{"compound": "BaMg2ZnIn", "space_group": "I4mm", "method": "r2SCAN", "remark": "metallic, and in good metals electrons carry most of the heat", "bulk over shear modulus": 1.88, "longitudinal sound speed [km/s]": 3.74, "transverse sound speed [km/s]": 2.09, "mean sound speed [km/s]": 2.32, "Debye temperature [K]": 228, "minimum lattice thermal conductivity [W/(m K)]": 0.48}
{"compound": "triclinic C16H11NO3", "space_group": "P-1, No. 2", "method": "r2SCAN+rVV10", "field gradient Vzz (N) [×10²¹ V/m²]": -5.81, "field gradient's asymmetry (N)": 0.51, "quadrupole coupling size (N) [MHz]": 2.87, "highest NQR line (N) [MHz]": 2.52}
{"compound": "orthorhombic AgRbO2", "space_group": "Cmcm, No. 63", "method": "r2SCAN", "energy above hull [meV/atom]": 0.0, "cohesive energy [eV/atom]": 3.08, "density [g/cm³]": 4.42}
{"compound": "triclinic BeLiBO3", "space_group": "P-1, No. 2", "method": "r2SCAN shifted to the HSE06 gap", "refractive index at 589 nm (at 8° from c)": 1.57, "refractive index at 589 nm (at 27° from a)": 1.62, "refractive index at 589 nm (at 43° from b)": 1.63}
{"compound": "monoclinic TiI3Br", "space_group": "P21/m, No. 11", "method": "r2SCAN+rVV10", "volume [Å³ per atom]": 41}
{"compound": "hexagonal Pt2YB", "space_group": "P6222, No. 180", "method": "r2SCAN", "field gradient Vzz (Y) [×10²¹ V/m²]": -4.61, "field gradient's asymmetry (Y)": 0.60, "field gradient Vzz (B) [×10²¹ V/m²]": 1.05, "field gradient's asymmetry (B)": 0.28, "quadrupole coupling size (B) [MHz]": 1.03, "highest NQR line (B) [MHz]": 0.524}
{"compound": "orthorhombic RhYO3", "space_group": "Pnma, No. 62", "method": "HSE06", "computed band gap [eV]": 2.6}
{"compound": "La2Pt4In3Ge", "space_group": "P-4m2", "method": "r2SCAN", "unscreened plasma energy of free electrons [eV]": 4.14, "least unscreened plasma energy over polarisations [eV]": 2.88, "lowest plasmon [eV]": 11.51, "plasmonic quality −ε1/ε2 at 633 nm": 0.41, "sunlight absorbed by an opaque piece [%]": 39, "daylight through a 10 nm film [%]": 35}
{"compound": "orthorhombic CaKBr3", "space_group": "Pnma, No. 62", "method": "r2SCAN+rVV10", "bulk over shear modulus": 2.10, "longitudinal sound speed [km/s]": 3.31, "transverse sound speed [km/s]": 1.79, "mean sound speed [km/s]": 1.99, "Debye temperature [K]": 186, "minimum lattice thermal conductivity [W/(m K)]": 0.38}
{"compound": "hexagonal PdCo3Sc2", "space_group": "P63/mmc, No. 194", "method": "r2SCAN", "states at the Fermi level [per eV per atom]": 0.42}
{"compound": "monoclinic Ti2O3", "space_group": "C2/m, No. 12", "method": "r2SCAN+U shifted to the HSE06 gap", "refractive index at long wavelengths": 2.27, "electronic permittivity": 5.15, "refractive index at 589 nm": 2.47, "birefringence at long wavelengths": 0.078, "birefringence at 589 nm": 0.126, "onset of direct absorption at 1 per μm [eV]": 2.16, "measured": "Ti2O3 (R-3c): electronic permittivity = 27.7 (along c, IR reflectance oscillator fit)"}
{"compound": "monoclinic FeBaGe2", "space_group": "C2/m, No. 12", "method": "r2SCAN", "nearest neighbours (Fe–Ge) [Å]": 2.46, "nearest neighbours (Ba–Ge) [Å]": 3.31}
{"compound": "hexagonal MoS2", "space_group": "P-6m2, No. 187", "method": "HSE06", "computed least direct gap [eV]": 2.10, "computed band gap with spin-orbit coupling [eV]": 1.53}
{"compound": "YSc2IO8", "space_group": "Cmmm", "method": "r2SCAN shifted to the HSE06 gap", "refractive index at long wavelengths": 1.95, "electronic permittivity": 3.79, "refractive index at 589 nm": 1.98, "birefringence at long wavelengths": 0.112, "birefringence at 589 nm": 0.116, "Abbe number": 34}
{"compound": "monoclinic NpAuAg2O6", "space_group": "C2/m, No. 12", "method": "r2SCAN shifted to the HSE06 gap", "computed onset above band gap [eV]": 0.21, "onset of direct absorption at 10 per μm [eV]": 1.83, "direct absorption at 589 nm [per μm]": 13, "efficiency of an ideal solar cell 0.5 μm thick by direct absorption [%]": 25.3}
{"compound": "tetragonal PdCu2SiS4", "space_group": "I-42m, No. 121", "method": "r2SCAN", "interband ε2 (0.5 eV)": 31, "interband ε2 (0.75 eV)": 24, "interband ε2 (1 eV)": 16, "interband ε2 (1.25 eV)": 7.4, "interband ε2 (1.5 eV)": 6.4, "interband ε2 (2 eV)": 1.2}
{"compound": "Cs2LiAcBr6", "space_group": "P21/c", "method": "r2SCAN+rVV10", "energy above hull [meV/atom]": 42, "cohesive energy [eV/atom]": 3.70, "density [g/cm³]": 4.46, "formation energy with spin-orbit coupling [eV/atom]": -2.106}
{"compound": "orthorhombic Sn2Ir2La7", "space_group": "Imm2, No. 44", "method": "r2SCAN", "resistivity times mean free path along worst axis [×10⁻¹⁶ Ω m²]": 63.8, "spin polarisation of current [%]": 7}
{"compound": "orthorhombic CsGeB3O7", "space_group": "Pna21, No. 33", "method": "r2SCAN", "volume [Å³ per atom]": 14, "measured": "volume = 13.69 Å³/atom (293 K, diffraction)"}
{"compound": "Na2ZnPH", "space_group": "P21/m", "method": "r2SCAN shifted to the HSE06 gap", "computed onset above band gap [eV]": 0.50, "onset of direct absorption at 10 per μm [eV]": 3.34, "direct absorption at 589 nm [per μm]": 0.00, "efficiency of an ideal solar cell 0.5 μm thick by direct absorption [%]": 7.8}
{"compound": "monoclinic AlCa2F8", "space_group": "C2/m, No. 12", "method": "r2SCAN", "net magnetic moment [μB per atom]": 0.1}
{"compound": "monoclinic Ca12P5N2", "space_group": "C2/m, No. 12", "method": "r2SCAN+rVV10", "states at the Fermi level [per eV per atom]": 0.27}
{"compound": "orthorhombic BiGd3O7", "space_group": "Cmcm, No. 63", "method": "r2SCAN", "mean Bader charge (Gd) [e]": 2.19, "mean Bader charge (Bi) [e]": 2.62, "mean Bader charge (O) [e]": -1.31}
{"compound": "orthorhombic CuCaCsF6", "space_group": "Imma, No. 74", "method": "r2SCAN", "quadrupole coupling size (Ca) [MHz]": 4.33, "highest NQR line (Ca) [MHz]": 0.878, "field gradient Vzz (Cu) [×10²¹ V/m²]": 5.55, "field gradient's asymmetry (Cu)": 0.01, "quadrupole coupling size (Cu) [MHz]": 29.5, "highest NQR line (Cu) [MHz]": 14.8}